When simple cubic silicon is calculated with LDA, the near-Fermi-level density of states (DOS, window half-width ≈ 0.2 eV) is 0.426 states/eV per atom and the average Fermi velocity is 13.14 10⁵ m/s.
We ran r²SCAN on Ag3In3Bi2 (space group Pmm2, orthorhombic) (P = 4 GPa) and found that its near-Fermi-level density of states (DOS, window half-width ≈ 0.2 eV) is 0.351 states/eV per atom.
When WReO6 (space group P4/mmm, tetragonal) ((110) in-plane biaxial strain of -1.5%) is calculated with GGA-PBE, the near-Fermi-level density of states (DOS, window half-width ≈ 0.2 eV) is 0.165 states/eV per atom and the average in-plane stress (σ_xx + σ_yy)/2 (tensile > 0) is -6.860 GPa.
When AuPdSn2 (space group P-3m1, trigonal) is calculated with GGA-PBEsol, the near-Fermi-level density of states (DOS, window half-width ≈ 0.2 eV) is 0.329 states/eV per atom and the average Fermi velocity is 10.30 10⁵ m/s.
We ran PBE+D4 on BiSe3 (space group P4/mmm) (remark: doubtful) and found that its near-Fermi-level density of states (DOS, window half-width ≈ 0.2 eV) is 0.629 states/eV per atom and its average Fermi velocity is 9.153 10⁵ m/s.
When Re3Co3Pt2 (space group P-6m2, hexagonal) (under +1.5% shear between [11-20] and [0001]) is calculated with GGA-PBEsol, the near-Fermi-level density of states (DOS, window half-width ≈ 0.2 eV) is 0.972 states/eV per atom, the near-E_F spin polarization is -22.63 %, the maximum atom-resolved spin moment is 0.846 Bohr magnetons, the energy relative to the unstrained structure is 1.174 meV/atom and the shear stress is 1.913 GPa.
We ran r2SCAN+rVV10 on molybdenum (space group Im-3m, cubic) (P = 5 GPa) and found that its near-Fermi-level density of states (DOS, window half-width ≈ 0.2 eV) is 0.554 states/eV per atom, its average Fermi velocity is 8.557 10⁵ m/s, its orientationally averaged unscreened plasma frequency is 8.857 eV and its orientation-averaged ρλ product is 6.108 10⁻¹⁶ Ω m². In the lab, Mo (Im-3m) shows a product of resistivity and mean free path of 6.2 10⁻¹⁶ Ω m² (film, 295 K, by Fuchs' model, Fuchs-Sondheimer fit of resistivity against thickness). In the lab, Mo (Im-3m) at ambient pressure shows a plasma energy of 7.5 eV.
When α-ditungsten carbide (space group P-3m1, trigonal) ((0001) in-plane biaxial strain of -0.8%) is calculated with GGA-PBEsol, the near-Fermi-level density of states (DOS, window half-width ≈ 0.2 eV) is 0.478 states/eV per atom, the average Fermi velocity is 6.949 10⁵ m/s, the energy relative to the unstrained structure is 2.149 meV/atom and the average in-plane stress (σ_xx + σ_yy)/2 (tensile > 0) is -3.573 GPa.
When a two-dimensional (2D) nanosheet of MoReS2Se2 is calculated with GGA-PBEsol, the near-Fermi-level density of states (DOS, window half-width ≈ 0.2 eV) is 0.473 states/eV per atom.
We ran GGA-PBE on ordered Ga0.5Al0.5Sb (space group C2/m, monoclinic) (+2% equibiaxial strain in (001), other strain components zero) (remark: doubtful: the k-mesh, or the interpolation on it, may be too coarse) and found that its near-Fermi-level density of states (DOS, window half-width ≈ 0.2 eV) is 0.383 states/eV per atom and its average Fermi velocity is 8.758 10⁵ m/s.
We ran AM05 on Nb5CN4 (space group R-3m) (at 9 GPa) and found that its near-Fermi-level density of states (DOS, window half-width ≈ 0.2 eV) is 0.412 states/eV per atom.
We ran TPSS on GeGa2Te4 (space group I-4m2, tetragonal) and found that its near-Fermi-level density of states (DOS, window half-width ≈ 0.2 eV) is 0.520 states/eV per atom.
We ran LDA on ZrTi3Si4 (space group Pm) (+1.5% biaxial strain in the (001) plane) and found that its near-Fermi-level density of states (DOS, window half-width ≈ 0.2 eV) is 0.311 states/eV per atom.
When LaCu2Si2 (space group I4/mmm, tetragonal) is calculated with GGA-PBE, the near-Fermi-level density of states (DOS, window half-width ≈ 0.2 eV) is 0.287 states/eV per atom, the orientationally averaged unscreened plasma frequency is 4.814 eV, the unscreened plasma energy in the basal plane is 4.797 eV, the intraband plasma frequency ω_p (E ∥ c) is 4.848 eV, the orientation-averaged ρλ product is 15.82 10⁻¹⁶ Ω m² and the ρ_0λ within the basal plane is 16.69 10⁻¹⁶ Ω m².
We ran vdW-DF-cx on MoTiTe4 (space group P4/mmm, tetragonal) ((001) in-plane biaxial strain of +1.5%) and found that its near-Fermi-level density of states (DOS, window half-width ≈ 0.2 eV) is 1.118 states/eV per atom, its near-E_F spin polarization is 5.76 % and its maximum atom-resolved spin moment is 1.291 Bohr magnetons.
When delta-niobium nitride is calculated with GGA-PBE (remark: doubtful), the near-Fermi-level density of states (DOS, window half-width ≈ 0.2 eV) is 0.459 states/eV per atom.